SevenNet-0 (machine-learned potential) run on LiZnPO4 (lithium zinc phosphate) in Pnma, #62 finished: minimum optical phonon frequency ω_min at the Γ point (imaginary modes negative) = 43.11 1/cm
PBE run on LaB6 in Pm-3m finished: minimum optical phonon frequency ω_min at the Γ point (imaginary modes negative) = 181.2 1/cm
r²SCAN+D3(BJ) run on Ga3AlAs4 in P-4m2, +2% biaxial strain in the (001) plane finished: minimum optical phonon frequency ω_min at the Γ point (imaginary modes negative) = 72.71 1/cm
PBEsol run on ordered Hf0.5Zr0.5O2 in Cmmm, #65, biaxially strained by +1.5% in the (001) plane finished: minimum optical phonon frequency ω_min at the Γ point (imaginary modes negative) = 110.7 1/cm, mean electronic dielectric constant ε_∞ = 4.914, polarization-averaged long-wavelength refractive index = 2.217
PBE+D3(BJ) run on Al4TeSe2S in P3m1, #156, biaxially strained by +0.75% in the (0001) plane finished: minimum optical phonon frequency ω_min at the Γ point (imaginary modes negative) = 23.18 1/cm, mean electronic dielectric constant ε_∞ = 7.111, polarization-averaged long-wavelength refractive index = 2.667
PET-OMat-S (machine-learned potential) run on CdZnC2S6 in R-3, #148 finished: minimum optical phonon frequency ω_min at the Γ point (imaginary modes negative) = -64.55 1/cm
PBEsol run on NbP (niobium phosphide) in P-6m2, #187 finished: minimum optical phonon frequency ω_min at the Γ point (imaginary modes negative) = 345.1 1/cm
LDA+U run on perovskite potassium nickel trifluoride, biaxially strained by +1.5% in the (001) plane (remark: not the ground state) finished: minimum optical phonon frequency ω_min at the Γ point (imaginary modes negative) = 144.9 1/cm
PET-OMat-S (machine-learned potential) run on GaAlNP in P3m1, #156 finished: minimum optical phonon frequency ω_min at the Γ point (imaginary modes negative) = 108.7 1/cm
PBEsol run on In4AlP3Sb2 in Cm, #8 finished: minimum optical phonon frequency ω_min at the Γ point (imaginary modes negative) = 31.37 1/cm
MS2 run on ZnO (zinc(II) oxide) in F-43m, #216, under uniaxial strain of +3% in the [111] direction finished: minimum optical phonon frequency ω_min at the Γ point (imaginary modes negative) = 374.9 1/cm
GFN1-xTB (tight binding) run on cubic gallium(III) arsenide, +1.6% uniaxial deformation along [110], cell otherwise fixed finished: minimum optical phonon frequency ω_min at the Γ point (imaginary modes negative) = 203.4 1/cm
PET-MAD-S 1.6 (machine-learned potential) run on hcp iridium in P6_3/mmc, #194, biaxially strained by -2% in the (0001) plane finished: minimum optical phonon frequency ω_min at the Γ point (imaginary modes negative) = 100.4 1/cm
SevenNet-l3i5 (machine-learned potential) run on TiNbC2 in R-3m finished: minimum optical phonon frequency ω_min at the Γ point (imaginary modes negative) = 162.9 1/cm
PBEsol run on Sc5GaN6 in P-6m2, #187 finished: minimum optical phonon frequency ω_min at the Γ point (imaginary modes negative) = 126.5 1/cm, mean electronic dielectric constant ε_∞ = 7.698, polarization-averaged long-wavelength refractive index = 2.775
PBE+D3(BJ) run on TaSe2 (tantalum diselenide) in R-3m, #166 finished: minimum optical phonon frequency ω_min at the Γ point (imaginary modes negative) = 153.6 1/cm
LDA run on TiGa in P4/nmm, #129 finished: minimum optical phonon frequency ω_min at the Γ point (imaginary modes negative) = -41.91 1/cm
PET-OMat-S (machine-learned potential) run on W2HfSi6 in C2/m, #12 finished: minimum optical phonon frequency ω_min at the Γ point (imaginary modes negative) = 113.4 1/cm
MACE-MPA-0 (machine-learned potential) run on Mn6IrNiN2 in P4/mmm, #123 finished: minimum optical phonon frequency ω_min at the Γ point (imaginary modes negative) = 95.22 1/cm
PBE run on rhombohedral aluminium carbide, biaxially strained by +3.6% in the (11-20) plane finished: minimum optical phonon frequency ω_min at the Γ point (imaginary modes negative) = 166.3 1/cm
PBEsol run on ZrCd2 in I4/mmm, #139, biaxially strained by +1.5% in the (001) plane finished: minimum optical phonon frequency ω_min at the Γ point (imaginary modes negative) = 98.38 1/cm
Stillinger-Weber (force field) run on Cd6S2Se3Te in P3m1, #156 finished: minimum optical phonon frequency ω_min at the Γ point (imaginary modes negative) = 34.01 1/cm
PET-OMat-S (machine-learned potential) run on K3ErI6 in Fm-3m, #225 finished: minimum optical phonon frequency ω_min at the Γ point (imaginary modes negative) = -48.71 1/cm
PET-OMat-S (machine-learned potential) run on MnCdC2O6 in R-3 finished: minimum optical phonon frequency ω_min at the Γ point (imaginary modes negative) = 111.0 1/cm
GFN1-xTB (tight binding) run on SbB5N6 in Amm2, #38 finished: minimum optical phonon frequency ω_min at the Γ point (imaginary modes negative) = -669.9 1/cm
LDA run on Mg2HgS2Se in Cm, #8, constrained to the Cd2HgS2Se lattice finished: minimum optical phonon frequency ω_min at the Γ point (imaginary modes negative) = 45.20 1/cm
PBEsol run on LiNO3 (lithium nitrate) in R-3c, #167, under uniaxial strain of +1% in the [11-20] direction finished: minimum optical phonon frequency ω_min at the Γ point (imaginary modes negative) = 128.3 1/cm, mean electronic dielectric constant ε_∞ = 2.707, polarization-averaged long-wavelength refractive index = 1.645; vs observed: unstrained LiNO3 (R-3c): refractive index = 1.735 (at 589 nm, in the basal plane)
LDA run on B6P in R-3m, at 6 GPa finished: minimum optical phonon frequency ω_min at the Γ point (imaginary modes negative) = 332.3 1/cm
MACE-MPA-0 (machine-learned potential) run on RbLaPdO3 in Imm2 finished: minimum optical phonon frequency ω_min at the Γ point (imaginary modes negative) = -100.3 1/cm
PBE run on rutile GeO2 in P42/mnm, at 16 GPa finished: minimum optical phonon frequency ω_min at the Γ point (imaginary modes negative) = 116.6 1/cm, mean electronic dielectric constant ε_∞ = 4.219, polarization-averaged long-wavelength refractive index = 2.054, refractive index difference n_e − n_o = 0.080; vs observed: GeO2 (P42/mnm) at ambient pressure: electronic permittivity = 4.1 (in the basal plane); GeO2 (hexagonal, P3121) at ambient pressure: size of the birefringence = 0.04; GeO2 (tetragonal, rutile, P42/mnm) at ambient pressure: refractive index = 2.05
PET-OMat-S (machine-learned potential) run on AuCo4Al5 in Cm, #8 finished: minimum optical phonon frequency ω_min at the Γ point (imaginary modes negative) = 91.99 1/cm
PET-OMat-S (machine-learned potential) run on Ir2Co3AgAl6 in P-3m1 finished: minimum optical phonon frequency ω_min at the Γ point (imaginary modes negative) = 71.03 1/cm